Computed values

Q: What does r²SCAN give for orthorhombic ScAlC in #63?
A: The atomic volume is 14.2 Å3/atom.

Task: estimate the r²SCAN result for trigonal Cu₂ZrCl₆ in #147.
Answer: atomic volume 24.0 Å3/atom

Q: What does HSEsol give for monoclinic Ba₃Bi₂Si₃O₁₂ in #11?
A: The atomic volume is 15.4 Å3/atom.

Q: What does GGA-PBE give for tetragonal K₂NiO₂ in #139?
A: The atomic volume is 20.7 Å3/atom.
In the lab, K2NiO2 (I4/mmm) shows a volume of 20.06 Å³/atom (diffraction).

Q: What does GGA-PBE give for NaZn4Sb3 in R-3m?
A: The atomic volume is 25.5 Å3/atom.
As measured, NaZn4Sb3 (P63/mmc) has a volume of 24.94 Å³/atom (295 K, diffraction).

Q: What does r²SCAN give for tetragonal ZrTiSi in #129?
A: The atomic volume is 17.7 Å3/atom.

Q: What does r²SCAN give for Co3TeSe2 in Pmmn (no spin)?
A: The atomic volume is 19.5 Å3/atom.

Task: estimate the r²SCAN result for hexagonal RhBe₂ in #189.
Answer: atomic volume 10.4 Å3/atom

Task: estimate the GGA-PBE result for sperrylite (platinum diarsenide) (nonmagnetic calculation).
Answer: atomic volume 18.5 Å3/atom
Experimentally, PtAs2 (Pa-3) has a volume of 17.71 Å³/atom (diffraction).

Q: What does r²SCAN give for trigonal thallium fluoroberyllate in #164?
A: The atomic volume is 17.1 Å3/atom.
Measurements on Tl2BeF4 (Pnma) find a volume of 16.79 Å³/atom (200 K, diffraction).

Task: estimate the r²SCAN+rVV10 result for tetragonal cuprous sulfide in #90.
Answer: atomic volume 16.3 Å3/atom
As measured, Cu2S (P43212) has a volume of 15.02 Å³/atom (diffraction).

Q: What does r²SCAN give for orthorhombic Ni₂CuB in #63?
A: The atomic volume is 9.4 Å3/atom.

Q: What does r²SCAN+U give for trigonal SrNiWO₆ in #149?
A: The atomic volume is 13.1 Å3/atom.

Task: estimate the r²SCAN result for orthorhombic ThHfN₂ in #62.
Answer: atomic volume 14.5 Å3/atom

Task: estimate the GGA-PBE result for rhombohedral Lu₂Cr₁₅Al₂ in #166.
Answer: atomic volume 13.6 Å3/atom

Q: What does r²SCANh give for orthorhombic KSrSb in #62?
A: The atomic volume is 40.0 Å3/atom.

Q: What does r²SCAN+rVV10 give for orthorhombic KNbSe₃ in #36?
A: The atomic volume is 27.2 Å3/atom.

Q: What does r²SCAN+rVV10 give for cubic Cs₂NaSbBr₆ in #225?
A: The atomic volume is 35.5 Å3/atom.

Task: estimate the r²SCAN+rVV10 result for Cu2PdI4 in I4/m.
Answer: atomic volume 30.4 Å3/atom

Task: estimate the DFT-LDA result for Ac2HAsO2 in Cm.
Answer: atomic volume 18.9 Å3/atom

Q: What does r²SCAN+U give for tetragonal Rb₂VF₄ in #139?
A: The atomic volume is 17.2 Å3/atom.

Q: What does r²SCAN give for monoclinic Ca₂Fe₃As₄ in #13?
A: The atomic volume is 19.1 Å3/atom.

Q: What does r²SCAN+U give for monoclinic LiMn₄CrO₈ in #8?
A: The atomic volume is 10.6 Å3/atom.

Q: What does r²SCAN give for monoclinic Na₂WTcO₆ in #11?
A: The atomic volume is 11.2 Å3/atom.